First-principles data

With PBEsol, we obtain for C3HfZr2 (space group P3m1, trigonal) a volume per atom of 16 Å^3/atom.
With LC-ωPBE, we obtain for HfO6Sn2 (space group P-31m, trigonal) (-1.2% uniaxial strain along [0001]) a lowest ω_opt(Γ) (< 0 if imaginary) of 108.3 cm⁻¹.
Calculations on gamma AlTi with r2SCAN yield a speed of sound (shear waves, polycrystal) of 4.459 km s⁻¹ and a Debye temperature Θ_D from the average sound velocity of 583.5 K.
Calculations on GePtSn (space group F-43m, cubic) with MS0 yield a calculated bandgap energy of 0.0 eV.
With PBEsol, we obtain for Zr2PtPdAl2 (space group P-6m2) a calculated bandgap energy of 0.0 eV.
Calculations on AgCd2Fe (space group P4/mmm, tetragonal) (+3% biaxial strain in the (001) plane) with MACE-MPA-0 (machine-learned potential) yield a volume per atom of 18 Å^3/atom.
Calculations on AlCo2Ta (space group P4/mmm, tetragonal) with PET-OMat-S (machine-learned potential) yield a polycrystalline shear modulus in the Voigt-Reuss-Hill approximation of 80.90 GPa, a Hill Young's modulus E_H of 212.6 GPa, a C11 of 276.5 GPa, a C12 of 136.3 GPa, a C13 of 152.3 GPa and a C33 of 281.1 GPa.
With PBEsol, we obtain for AlCu2Pt (space group Pmm2, orthorhombic) a heat of formation of -0.4 eV atom⁻¹.
Calculations on CdSSe2TeZn3 (space group P1, triclinic) with r2SCAN yield a lowest ω_opt(Γ) (< 0 if imaginary) of 59.59 cm⁻¹, a mean electronic dielectric constant ε_∞ of 6.617 and a mean long-wavelength refractive index of 2.572.
Calculations on Cd4S4SeZn (space group R3m, rhombohedral) with PET-MAD-S 1.6 (machine-learned potential) (remark: without LO-TO splitting) yield a highest Γ-point phonon frequency of 319 cm⁻¹.
Calculations on Ga3Rh3Ti3V2W (space group Imm2, orthorhombic) with PBEsol yield a TiVRhGa–TiWRhGa mixing energy (F-43m endmembers as reference) of 5.498 meV per atom, a ν_H of 0.311, an aggregate compressional wave velocity V_P of 5.668 km s⁻¹, a speed of sound (shear waves, polycrystal) of 2.967 km s⁻¹ and a Debye temperature Θ_D from the average sound velocity of 407.1 K.
With HSE06, we obtain for HfRuIrAl (space group F-43m) (on the lattice of TiRuIrAl) (remark: without LO-TO splitting) a highest Γ-point phonon frequency of 341 cm⁻¹.
Calculations on InGa2P3 (space group I-4m2) with r2SCAN yield a volume per atom of 22 Å^3/atom.
With GW (G₀W₀@r2SCAN), we obtain for beta-BeO (+1% biaxial strain in the (110) plane) a calculated direct band gap of 10.20 eV. Measurements on unstrained BeO (wurtzite, P63mc) find a band gap of 10.6 eV.
With M06-SX, we obtain for hexagonal O3Y2 (space group P-3m1, trigonal) (+2.25% uniaxial strain along [1-100], other dimensions held) a calculated bandgap energy of 6.0 eV. When unstrained O3Y2 (Ia-3) is measured, the band gap is 5.6 eV (approximate).
Calculations on chalcopyrite Ga0.5Al0.5N with PET-OMat-S (machine-learned potential) yield a ΔE relative to P-4m2 of -3.72 meV per atom.